Simulation summary

When the Sc-Zr-Ga compound ScZr<sub>2</sub>Ga<sub>6</sub> [P6/mmm, hexagonal] is calculated with r2SCAN, the lattice constant a is 7.100 Å, the lattice constant c is 3.674 Å, the density is 6.684 g/cm³ and the mean distance to the nearest neighbour is 2.575 Å. When molybdenum telluride (MoTe<sub>2</sub>) [Pnnm, orthorhombic] is calculated with optPBE-vdW, the volume is 24.7 Å³ per atom. In experiments on MoTe2 (P63/mmc), the volume is 24.96 Å³/atom (diffraction). When potassium lanthanum titanium oxide (KLaTi<sub>2</sub>O<sub>6</sub>) [P4/mmm, tetragonal] is calculated with r2SCAN, the formation energy is -3.40 eV per atom. When Cu<sub>2</sub>GeTe<sub>3</sub> [Imm2, orthorhombic] is calculated with PBEsol, the density of states within about 0.2 eV of the Fermi level is 0.178 states/eV per atom. When Ti2Cr [Cmcm] (-1% biaxial strain in the (001) plane) is calculated with PBEsol, the density of states within about 0.2 eV of the Fermi level is 1.333 states/eV per atom, the energy relative to the unstrained cell is 1.405 meV/atom and the mean in-plane stress, positive in tension is -1.981 GPa. When BaZnIn3 [I-4m2] is calculated with r2SCAN, the density of states within about 0.2 eV of the Fermi level is 0.358 states/eV per atom, the elastic constant C11 is 64.84 GPa, the elastic constant C12 is 22.68 GPa, the elastic constant C13 is 35.09 GPa, the elastic constant C33 is 70.00 GPa and the elastic constant C44 is -1.02 GPa. We ran HSE06 on HgMg<sub>3</sub>Te<sub>2</sub>Se<sub>2</sub> [Amm2, orthorhombic] and found that its calculated band gap is 1.67 eV. When InSeF [P6<sub>3</sub>mc, hexagonal] is calculated with PBEsol, the volume is 18.8 Å³ per atom. When zirconium ruthenium silicide (Zr<sub>2</sub>RuSi<sub>2</sub>) [P4/mbm, tetragonal] is calculated with LDA (remark: doubtful: it includes the strain energy of another functional's geometry), the formation energy is -0.95 eV per atom. When WV<sub>2</sub>C<sub>2</sub>Si [P6<sub>3</sub>/mmc, hexagonal] (at the lattice parameters of WTi<sub>2</sub>C<sub>2</sub>Si) is calculated with PBEsol, the density of states within about 0.4 eV of the Fermi level is 0.825 states/eV per atom. When the Mg-Pt-In compound MgPtIn [F-43m, cubic] is calculated with PBEsol (remark: without LO-TO splitting), the highest zone-center phonon frequency is 235 cm⁻¹. We ran r2SCAN+rVV10 on strontium iridium rhodium nitride (Sr<sub>2</sub>IrRhN<sub>2</sub>) [Pmmm, orthorhombic] and found that its calculated band gap is 0.00 eV. When PtPO<sub>2</sub>F<sub>6</sub> [Cmmm, orthorhombic] is calculated with r2SCAN+D3(BJ) (remark: without LO-TO splitting), the highest zone-center phonon frequency is 1522 cm⁻¹. We ran BEEF-vdW on the Mo-W compound Mo<sub>3</sub>W<sub>5</sub> [I-4m2, tetragonal] and found that its calculated band gap is 0.00 eV. We ran PBEsol on Sr<sub>2</sub>GeO<sub>4</sub> [P2<sub>1</sub>/m, monoclinic] and found that its lowest optical phonon at the zone centre (negative if imaginary) is -39.79 cm⁻¹, its mean electronic relative permittivity is 3.333 and its long-wavelength refractive index (mean over directions) is 1.826. We ran r2SCAN on gallium aluminum nitride (GaAlN<sub>2</sub>) [P3m1, trigonal] (+1.2% equibiaxial strain in (10-10)) and found that its volume is 11.1 Å³ per atom.